Q: What does r²SCANh give for scheelite-type HfGeO4?
A: The formation energy is -2.9 eV/atom.

Task: estimate the DFT (r2SCAN) result for L12 Al3Sc in #221.
Answer: formation energy -0.5 eV/atom
Experimentally, it has a formation enthalpy of -174 kJ/mol (L12 ordered cubic, 300 K).

Task: estimate the BLYP result for Ni12Yb2P7 in #174.
Answer: lattice constant a 9.220 Å and lattice constant c 3.767 Å
When it is measured, a = 9.051, c = 3.658 Å (diffraction).

Task: estimate the rev-vdW-DF2 result for P2Se5 in #14.
Answer: calculated band gap 0.9 eV